iron metagermanate clinopyroxene in C2/c, (001) surface, 10.0 Å film / r2SCAN+rVV10 / maximum spin magnetic moment on a single atom 3.541 μ_B
Sr₃Cr₂O₈ in C2, (100) surface, 4.3 Å film / DFT (r2SCAN) / maximum spin magnetic moment on a single atom 0.795 μ_B
RbCrSe₂ in R-3m, (11-20) surface, 3.8 Å film / HISS / maximum spin magnetic moment on a single atom 3.241 μ_B
BaCuCrTe₃ in P2₁/m / optB88-vdW / maximum spin magnetic moment on a single atom 3.385 μ_B
VNb2TaO8 in Imm2 / hybrid DFT (HSE06) (remark: not the ground state) / maximum spin magnetic moment on a single atom 2.137 μ_B
ordered Hf₀.₅Ti₀.₅VO₄ in Cmmm, (010) surface, 9.9 Å film / hybrid DFT (HSE06) / maximum spin magnetic moment on a single atom 0.907 μ_B
rubidium nickel tribromide in P6₃/mmc, (10-10) surface, 6.3 Å film / HISS (remark: not the ground state) / maximum spin magnetic moment on a single atom 1.693 μ_B
americium diiodide in P2₁/c, (001) surface, 7.6 Å film / PBEsol+U / maximum spin magnetic moment on a single atom 6.683 μ_B
Co₂AgCu in I4/mmm, (100) surface, 5.3 Å film / vdW-DF / maximum spin magnetic moment on a single atom 1.853 μ_B
VNbO₄ in Pmma / DFT (r2SCAN) / maximum spin magnetic moment on a single atom 1.399 μ_B
langasite-type Sr₃Fe₃Si₂SbO₁₄ / DFT-PBEsol (remark: not the ground state) / maximum spin magnetic moment on a single atom 3.726 μ_B [experimental value: ordered moment 4.31 μB (for Fe, 1.8 K, neutron powder diffraction)]
AgCuF6 in R-3 / DFT (r2SCAN) / maximum spin magnetic moment on a single atom 1.066 μ_B